Sc4AgRh3 (Im-3m, #229) by PET-OMAD-S (machine-learned potential) → polycrystalline shear modulus in the Voigt-Reuss-Hill approximation 40.04 GPa, Young's modulus (Voigt–Reuss–Hill average) 108.7 GPa, highest Γ-point phonon frequency of the simulation cell 277.8 cm⁻¹, mixing energy relative to ScRh and ScAg in the Pm-3m structure 34.19 meV per atom, ν_VRH 0.357, polycrystalline longitudinal elastic wave velocity v_l 4.943 km/s
B4P3N (Cm, #8) by GGA-PBEsol → polycrystalline shear modulus in the Voigt-Reuss-Hill approximation 160.6 GPa, Young's modulus (Voigt–Reuss–Hill average) 376.2 GPa, highest Γ-point phonon frequency of the simulation cell 905.8 cm⁻¹, mixing energy relative to BN and BP in the P63mc structure 353.4 meV per atom, ν_VRH 0.171, empirically estimated Vickers hardness 24.25 GPa
PdHg2 (P4/mmm, #123) by PET-OMAD-S (machine-learned potential) → polycrystalline shear modulus in the Voigt-Reuss-Hill approximation 26.19 GPa, Young's modulus (Voigt–Reuss–Hill average) 71.10 GPa, C11 136.8 GPa, C12 27.16 GPa, C13 72.17 GPa, C33 149.6 GPa
BaO (P63/mmc, #194) by GGA-PBEsol → polycrystalline shear modulus in the Voigt-Reuss-Hill approximation 14.56 GPa, Young's modulus (Voigt–Reuss–Hill average) 40.56 GPa, ν_VRH 0.392; vs experiment: BaO (Fm-3m): Poisson's ratio 0.297 (isotropic average of measured elastic constants); BaO (rock salt, Fm-3m): shear modulus 35.55 GPa (single crystal, 298 K, Hill average from single-crystal constants, ultrasonic pulse)
ordered BeSe0.75S0.25 (P-43m, #215) by GGA-PBEsol → polycrystalline shear modulus in the Voigt-Reuss-Hill approximation 56.40 GPa, Young's modulus (Voigt–Reuss–Hill average) 138.0 GPa, highest Γ-point phonon frequency of the simulation cell 624.9 cm⁻¹, mixing energy relative to BeSe and BeS in the F-43m structure 10.72 meV per atom, ν_VRH 0.224, polycrystalline longitudinal elastic wave velocity v_l 6.369 km/s
NbAs (I41md, #109) by GGA-PBEsol → polycrystalline shear modulus in the Voigt-Reuss-Hill approximation 95.37 GPa, Young's modulus (Voigt–Reuss–Hill average) 242.6 GPa, C11 290.8 GPa, C12 154.8 GPa, C13 122.1 GPa, C33 235.3 GPa
TaSiC2 (R3m, #160) by PET-OMAD-S (machine-learned potential) → polycrystalline shear modulus in the Voigt-Reuss-Hill approximation 88.59 GPa, Young's modulus (Voigt–Reuss–Hill average) 232.3 GPa, C11 362.6 GPa, C12 113.8 GPa, C13 127.9 GPa, C33 384.8 GPa
Zn3STe2 (I-4m2, #119) by PET-MAD-S 1.6+D3(BJ) (machine-learned potential) → polycrystalline shear modulus in the Voigt-Reuss-Hill approximation 28.26 GPa, Young's modulus (Voigt–Reuss–Hill average) 72.68 GPa, C11 101.8 GPa, C12 24.72 GPa, C13 44.42 GPa, C33 78.36 GPa
CaGaGeH (P3m1) by PET-OMAD-S (machine-learned potential) → polycrystalline shear modulus in the Voigt-Reuss-Hill approximation 33.39 GPa, Young's modulus (Voigt–Reuss–Hill average) 83.06 GPa, C11 130.9 GPa, C12 46.55 GPa, C13 27.08 GPa, C33 62.83 GPa
La2BiSb (P4/mmm, #123) by GGA-PBEsol → polycrystalline shear modulus in the Voigt-Reuss-Hill approximation 29.64 GPa, Young's modulus (Voigt–Reuss–Hill average) 75.41 GPa, highest Γ-point phonon frequency of the simulation cell 129.7 cm⁻¹, mixing energy relative to LaSb and LaBi in the Fm-3m structure 3.104 meV per atom, ν_VRH 0.272, polycrystalline longitudinal elastic wave velocity v_l 3.588 km/s
NaYS2 (R-3m), at 2 GPa by GGA-PBEsol → polycrystalline shear modulus in the Voigt-Reuss-Hill approximation 35.96 GPa, Young's modulus (Voigt–Reuss–Hill average) 89.40 GPa, C11 124.3 GPa, C12 34.79 GPa, C13 34.15 GPa
LaAuGa (P63/mmc, #194) by PET-OMat-S (machine-learned potential) → polycrystalline shear modulus in the Voigt-Reuss-Hill approximation 24.35 GPa, Young's modulus (Voigt–Reuss–Hill average) 65.07 GPa, ν_VRH 0.336, polycrystalline longitudinal elastic wave velocity v_l 3.242 km/s, v_t (polycrystal) 1.612 km/s, θ_D^el 186.8 K